Computed values

DFT (PBE) predicts that TaNb₂C₃ (tantalum niobium carbide) (I4/mmm) has a V/N of 11.3 A^3/atom.

DFT (PBEsol) predicts that a neutral missing titanium atom in TiHfCN (R3m) (28-atom cell) has a N(E) within ~0.4 eV of EF of 0.203 states/eV per atom.

DFT (PBEsol) predicts that an iodine-for-tellurium substitution in a sheet of HfSeTe (14.3% I) (remark: doubtful) has a net μ_spin per cell of 0.016 μ_B and a maximum local spin moment of 0.001 μ_B.

DFT (PBE) gives the (101) surface of fct CoPt (10.9 Å film) a magnetic moment per atom of 1.15 μB/atom.

r2SCAN meta-GGA predicts that InGaAsBi (R3m) has a ΔEf of -0.21 eV per atom.

DFT (PBE) predicts that the (100) surface of CdHgSe₂ (cadmium mercury selenide) (Pmn2₁) (11.0 Å film) has a mean nearest-neighbor separation of 2.645 Å, a film thickness (nucleus to nucleus) of 9.145 Å and a shortest interatomic contact of 2.588 Å.

r2SCAN+D3(BJ)+SOC predicts that an arsenic-for-selenium substitution (next to 3 W) in TaWS₂Se₂ (P3m1) (1 in 8) (remark: doubtful) has a N(E) within ~0.4 eV of EF of 0.447 states/eV per atom.

DFT-LDA gives a sheet of Sn2SiGeSe4S4 (remark: doubtful: it includes the strain energy of another functional's geometry) a ΔEf of -0.33 eV per atom.

vdW-DF predicts that a neutral missing molybdenum atom (next to 3 S and 3 Te) in Mo₂S₃Te (P3m1) (24-atom cell) (remark: doubtful: the moment doesn't fit the electron count, so bands are partly filled on this k-mesh) has a net μ_spin per cell of 0.608 μ_B and a maximum local spin moment of 0.091 μ_B.

When bulk YNbO4 (monoclinic fergusonite, C2/c) is measured, the band gap is 4.55 eV (powder, UV-vis diffuse reflectance). HSE03 gives the (100) surface of YNbO₄ (yttrium niobium oxide) (P2₁) (5.1 Å film) a calculated band gap of 3.92 eV.

DFT (PBE) predicts that In₂BrI (C2/m) has a conduction-band effective mass of 0.19 m0.

DFT (PBE) gives testibiopalladite (PdSbTe) a ΔEf of -0.36 eV per atom.